Simulation summary

| compound | space group | theory | result | experimental value |
|---|---|---|---|---|
| ordered Cd0.5Zn0.5Sb | P212121 | Boltzmann equation in r²SCAN+rVV10 | off-diagonal share of the lattice thermal conductivity at 300 K from r2SCAN Boltzmann transport 13.54 %; lattice thermal conductivity anisotropy ratio κ_max/κ_min at 300 K (BTE, r2SCAN) 1.26; κ_lat along the lowest-conductivity axis (T = 300 K, BTE, r²SCAN) 0.96 W/m·K; average phonon broadening relative to mode frequency at 300 K from the BTE with the r2SCAN functional 5.43 %; direction-averaged lattice thermal conductivity κ_L at 300 K from dispersion-corrected r2SCAN 1.1 W/m·K | - |
| InMg2SbO6 | R3 | Boltzmann equation in r²SCAN | off-diagonal share of the lattice thermal conductivity at 300 K from r2SCAN Boltzmann transport 2.12 %; maximum-to-minimum directional phonon thermal conductivity ratio at 300 K from the r²SCAN functional 1.1; smallest principal value of the lattice thermal conductivity tensor at 300 K calculated with the r²SCAN functional 11.2 W/m·K; mean relative phonon linewidth at 300 K (r2SCAN) 1.2 %; direction-averaged lattice contribution to the thermal conductivity at 300 K from Boltzmann transport theory at the r2SCAN level 11.57 W/m·K | - |
| CaO | - | Boltzmann equation in r²SCAN+rVV10 | off-diagonal share of the lattice thermal conductivity at 300 K from r2SCAN Boltzmann transport 0.49 %; lattice thermal conductivity anisotropy ratio κ_max/κ_min at 300 K (BTE, r2SCAN) 1.00; κ_lat along the lowest-conductivity axis (T = 300 K, BTE, r²SCAN) 31.82 W/m·K; average phonon broadening relative to mode frequency at 300 K from the BTE with the r2SCAN functional 1.35 %; direction-averaged lattice contribution to the thermal conductivity at 300 K from Boltzmann transport theory at the r2SCAN level 31.82 W/m·K; orientationally averaged lattice contribution to the thermal conductivity for a crystallite size of 20 nm at 300 K (vdW-corrected r2SCAN) 11.07 W/m·K | thermal conductivity = 30 W/(m K) (300 K) |
| Sn2TiO4 | P42/mbc | Boltzmann equation in r²SCAN | off-diagonal share of the lattice thermal conductivity at 300 K from r2SCAN Boltzmann transport 17.00 %; lattice thermal conductivity anisotropy ratio κ_max/κ_min at 300 K (BTE, r2SCAN) 2.68; κ_lat along the lowest-conductivity axis (T = 300 K, BTE, r²SCAN) 2.14 W/m·K; average phonon broadening relative to mode frequency at 300 K from the BTE with the r2SCAN functional 5.70 %; r²SCAN-calculated mean κ_ph at 300 K 3.3 W/m·K | - |